First-principles data

Q: What does GGA-PBE give for C54 titanium disilicide (Fddd, No. 70)?
A: The atomic volume is 14 Å³/atom.
Experiment gives it a volume of 14.14 Å³/atom (diffraction).

Q: What does LDA give for O replacing N (O_N) in ordered Hf0.5Zr0.5N (P-6m2, No. 187) (under -1.2% of biaxial strain in the (0001) plane, 25% O)?
A: The density of electronic states g(E) within roughly 0.4 eV on either side of the Fermi level is 0.293 states/eV per atom.

Q: What does r²SCAN+SOC give for ordered Hf0.5Ti0.5GeSi(110) (F222, No. 22) (4.4 Å film)?
A: The work function is 4.5 eV.

Task: estimate the GGA-PBE result for Al2In2BP5 (Cm, No. 8).
Answer: formation energy per atom -0.3 eV atom⁻¹

Q: What does GGA-PBEsol give for Zn substituting for Cu in Cu2O (Pn-3m) (1 in 16)?
A: The a is 4.260 Å, the mean distance between the dopant and its 2 nearest neighbours is 1.972 Å and the relative change in mean atomic volume is 0.858 %.

Q: What does GGA-PBEsol give for orthorhombic nickel germanide(010) (6.9 Å film)?
A: The work function is 4.7 eV.

Task: estimate the PET-OMAD-S (machine-learned potential) result for the (110) surface of Sc3InN4 (P4/mmm) (6.8 Å film).
Answer: surface formation energy 1.2 J/m2

Q: What does LDA give for a neutral Ti vacancy (site 2 of 2) in Pb3ZrTi2O9 (P4mm) (30-atom cell, from the pure elements) (remark: doubtful: it includes the strain energy of another functional's geometry)?
A: The energy of formation is 12.2 eV.